Computed values

| Formula | Symmetry | Theory | Remark | Formation energy from the elements [eV per atom] | experiment |
|---|---|---|---|---|---|
| CsCl-type RhY | - | rev-vdW-DF2 | - | -0.86 | formation enthalpy = -152 kJ/mol (298 K, high temperature calorimetry) |
| Cr₃Ge | Pm3̄n | DFT (PBEsol) | - | -0.17 | - |
| TiTaRu₂ | P4/mmm | DFT-LDA | - | -0.52 | - |
| HfAu₂Sn | Fm3̄m | MACE-MPA-0 (machine-learned potential) | - | -0.27 | - |
| Ta₂VMoC₂ | P3m1 | MACE-MPA-0 (machine-learned potential) | - | -0.46 | - |
| GaAl₂NSb₂ | Cm | DFT-LDA | - | -0.33 | - |
| ordered Si₀.₅Sn₀.₅ | Imm2 | PET-MAD-S 1.6 (machine-learned potential) | - | 0.23 | - |
| Fe₃Ag | Pm3̄m | MACE-MPA-0 (machine-learned potential) | - | 0.34 | - |
| ordered Mg₀.₂₅Cd₀.₇₅O | Pm3̄m | DFT (PBEsol) | - | -1.43 | - |
| YScInN₃ | I4mm | DFT (PBEsol) | - | -1.23 | - |
| Ti₂TaAl₅ | P4/mmm | RPBE | - | -0.35 | - |
| MgCu2-type ZrZn₂ | - | DFT (PBEsol) | - | -0.31 | formation enthalpy = -148 kJ/mol, or -0.512 eV/atom (298 K) |
| TiV₂CN₂ | P6̄m2 | SevenNet-0 (machine-learned potential) | - | -0.89 | - |
| Mg2PI | R-3m | PET-OMat-S+D3(BJ) (machine-learned potential) | - | -0.90 | - |
| B₂NP | P3m1 | DFT (PBEsol) | - | -0.34 | - |
| B2 HfRu | - | PBE+SOC | - | -0.79 | formation enthalpy = -183.6 kJ/mol (calorimetry) |
| Si₃NbN₄ | Pm3̄m | DFT (PBEsol) | - | -0.01 | - |
| TiRuAl2 | F-43m | SevenNet-0 (machine-learned potential) | - | -0.56 | - |
| YAu₂Sn | Fm3̄m | DFT (PBEsol) | - | -0.73 | - |
| ReB2-type OsB₂ | - | DFT (PBEsol) | - | -0.23 | - |
| LaRh₃B₂ | P6/mmm | DFT (PBE) | - | -0.65 | - |
| Li₃Ga₂ | R3̄m | SCAN | doubtful: it includes the strain energy of another functional's geometry | -0.36 | - |
| IrCuAl₂ | P4/mmm | DFT (PBE) | doubtful: it includes the strain energy of another functional's geometry | -0.55 | - |
| InAl₂PAs₂ | I4̄m2 | DFT (PBEsol) | - | -0.37 | - |